Calculated properties

formula	symmetry	method	remark	result	experimental value
Tm2ZnS4 (thulium zinc sulfide)	Pnma, no. 62	r2SCAN+D3	-	ΔEf -2.00 eV per atom	-
α-Mg3Bi2	P-3m1	r2SCAN+rVV10, corrected for spin-orbit coupling	-	calculated bandgap energy 0.00 eV	Mg3Bi2 (amorphous): optical gap 0.42 eV (film, annealed at 200 K, 40.4 at.% Bi, optical absorption)
Eu3Sb4S9	Pnma, no. 62	hybrid DFT (HSE06)	-	calculated bandgap energy 0.85 eV	-
holmium(III) phosphate	I41/amd, no. 141	DFT-PBE	without LO-TO splitting	maximum zone-center phonon frequency (no LO-TO splitting) 1014 cm^-1	highest zone-centre phonon 1057 cm⁻¹ (Raman)
CdI2-type palladium ditelluride	-	r2SCAN+rVV10	-	atomic volume 24.5 Å3/atom	volume 23.90 Å³/atom (113 K, diffraction)
LuNi	Pnma	vdW-DF-cx	-	atomic volume 18.0 Å3/atom	-
gold	-	rVV10	-	elastic tensor component C33 145 GPa; elastic tensor component C44 24.3 GPa; elastic tensor component C66 24.3 GPa	C44 42.3 GPa (single crystal, 298 K)
Er	P63/mmc	DFT (LDA)	-	bulk modulus B 48 GPa	bulk modulus 41.1 GPa (measurement temperature between 1 and 300 K)
geikielite (MgTiO3)	R-3	DFT (r2SCAN)	the highest of several in any direction	ωLO(Γ) 815 cm^-1	-
α-titanium carbosilicide	-	BEEF-vdW	-	atomic volume 12.0 Å3/atom	volume 11.89 Å³/atom (diffraction)
auric chloride	P21/c, no. 14	DFT (r2SCAN)	-	binding energy per atom relative to free atoms 2.25 eV per atom	-
L10 IrNb	-	DFT (r2SCAN)	-	elastic tensor component C33 472 GPa; elastic tensor component C44 135 GPa; elastic tensor component C66 49.2 GPa	-